Simulation summary

r2SCAN gives substitutional Pt on the Ag site in tetragonal intermetallic Sc₂IrAg in P4/mmm (on 1 of 8 sublattice sites) a N(E) within ~0.4 eV of E_F of 0.544 states/eV per atom. LDA predicts that the (001) surface of LaVO4 in I41/a (5.9 Å film) (remark: doubtful: it includes the strain energy of another functional's geometry) has a surface energy per unit area of 0.83 J m-2. r2SCAN predicts that a neutral Al vacancy (next to 9 Al and 3 Cu) in TiCuAl2 in P1 (36-atom cell) has an average nearest-neighbor outward relaxation at the defect site of -0.009 angstrom and a maximum change in position of a host atom of 0.069 angstrom. r2SCAN predicts that substitutional Sb on the Se site in tetragonal lead selenide PbSe₂ in I4/mcm (on 1 of 16 sublattice sites) has a unit-cell parameter a of 6.482 angstrom, a length of lattice vector c of 7.899 angstrom, a mean dopant–nearest-neighbour distance of 2.569 angstrom and a ΔV_atom/V_atom of 1.364 %. LDA predicts that monoclinic cesium calcium manganese chloride CsCaMnCl₆(1 0 0) surface in C2 (thickness t = 6.9 Å) has an electron affinity χ of 5.91 eV. r2SCAN predicts that tetragonal intermetallic Mg₃Y₂ in P4/mmm has a mean atomic volume of 26.7 Å³ per atom. MACE-MPA-0 (machine-learned potential) gives tetragonal intermetallic MnCo₅Ga₄ in P4/mmm a lowest zone-center optical phonon frequency (negative if imaginary) of 80.44 1/cm. PET-OMat-S (machine-learned potential) predicts that a neutral As-on-P antisite (next to 4 In) in monoclinic In₅Al₃P₃As₅ in Pm (32-atom simulation cell, with respect to the elemental phases) has an E_f of 0.12 eV. HSE06+D3(BJ) predicts that a sheet of YbOBr in P4/nmm (3 layers) (remark: 4f levels left out) has an ionization potential (IP) of 8.04 eV. GAM gives substitutional vanadium on the Mn site in tetragonal Hf₂MnFeIr₂Al₂ in P4̄m2 (on 1 of 4 sublattice sites) (remark: doubtful: it includes the strain energy of another functional's geometry) a ΔE_sub of 0.06 eV. r2SCAN predicts that the (110) surface of ThAu2In in Fm-3m (7.5 Å film) has a work function φ of 3.70 eV. HSE06 predicts that tetragonal intermetallic Ti₂Pt₂Pd in P4/mbm has a N(E) within ~0.4 eV of E_F of 0.348 states/eV per atom. BEEF-vdW gives tetragonal nickel zirconium germanide Ni₂ZrGe₂(1 0 0) surface in I4/mmm (thickness t = 5.7 Å) (remark: doubtful: it includes the strain energy of another functional's geometry) a surface energy per unit area of 1.80 J m-2. PBEsol predicts that monoclinic rubidium sodium bromide Rb₂Na₃Br₅ in C2/m has an isotropic aggregate V_S of 1.599 km/s and a Debye temperature from elastic constants of 167.3 K. PBEsol predicts that tetragonal intermetallic HfZr₂Zn₃ in P4/mmm has a N(E) within ~0.2 eV of E_F of 0.243 states/eV per atom. LDA predicts that orthorhombic cadmium manganese mercury telluride Cd₂MnHgTe₄ in Pmm2 has a largest local magnetic moment (spin contribution) of 4.619 μB. LDA gives orthorhombic Ga₂BAs₂Sb(1 0 0) surface in Imm2 (thickness t = 9.7 Å) an ionization potential (IP) of 5.25 eV. r2SCAN gives the (10-10) surface of CdZn2S3 in P31m (11.7 Å film) an ionization potential (IP) of 6.23 eV. HSE06 predicts that trigonal BaMg₂P₂O₈(101̄1) surface in P3̄ (thickness t = 12.0 Å) has a computed E_g (direct) of 5.961 eV. PBEsol predicts that hexagonal tungsten molybdenum chromium nitride WMo₂CrN₄ in P6̄m2 has a N(E) within ~0.4 eV of E_F of 0.531 states/eV per atom. HSE06 predicts that tetragonal beryllium zinc telluride BeZnTe₂ in I4̄2d has a mean atomic volume of 25.4 Å³ per atom. PBEsol predicts that substitutional Sc on the Ba site in hexagonal barium nickel oxide BaNiO₃ in P6₃mc (on 1 of 6 sublattice sites) has a unit-cell parameter a of 5.518 angstrom, a length of lattice vector c of 4.831 angstrom and a ΔV_atom/V_atom of -1.647 %. PET-OMAD-S (machine-learned potential) gives monoclinic calcium molybdenum oxide Ca₂MoO₅ in C2 a bulk modulus of 79 GPa. WC gives LiMnO2 in Fddd a largest local magnetic moment (spin contribution) of 3.493 μB. Experiment gives LiMnO2 (Pmmn) an ordered moment of 3.69 μB (for Mn, 11 K, neutron powder diffraction). r2SCAN predicts that rhombohedral yttrium gallium selenide YGaSe₂ in R3̄m has a unit-cell parameter a of 4.116 angstrom and a length of lattice vector c of 21.69 angstrom. HSE06 gives substitutional Sb on the Cd site in chalcopyrite CdSiAs₂ (on 1 of 8 sublattice sites) (remark: doubtful: it includes the strain energy of another functional's geometry) a ΔE_sub of 2.67 eV. r2SCAN+rVV10 predicts that substitutional Nb on the Ta site in trigonal barium calcium tantalum oxide Ba₃CaTa₂O₉ in P3̄m1 (on 1 of 6 sublattice sites) has a computed largest E_g near the Fermi energy of 3.696 eV and a computed occupied-unoccupied gap of 3.696 eV. OFR2 predicts that a neutral Mn-on-Pt antisite in tetragonal intermetallic MnIrPt₂ in P4/mmm (periodic cell with 32 atoms) has a N(E) within ~0.4 eV of E_F of 0.835 states/eV per atom, a spin polarization near the Fermi level of 5.68 %, a total spin magnetic moment of the cell of 2.829 μB and a largest local magnetic moment (spin contribution) of 3.689 μB. rVV10 predicts that an atomically thin sheet of monoclinic SnGeIn₄Te₈ in C2/m (1-layer slab) has a formation energy of -0.16 eV/atom. OFR2 gives a neutral Mn monovacancy (site 2 of 2) in NbMn₂ Laves phase (periodic cell with 36 atoms) a N(E) within ~0.4 eV of E_F of 1.371 states/eV per atom. HSE06 gives rhombohedral vanadium telluride V₂Te₃ in R3̄c a largest local magnetic moment (spin contribution) of 2.144 μB. r2SCAN predicts that Zn substituting for Pt (site 3 of 4) in Nb2Pt9Al in P4/mmm (1 in 18) has a N(E) within ~0.4 eV of E_F of 0.724 states/eV per atom.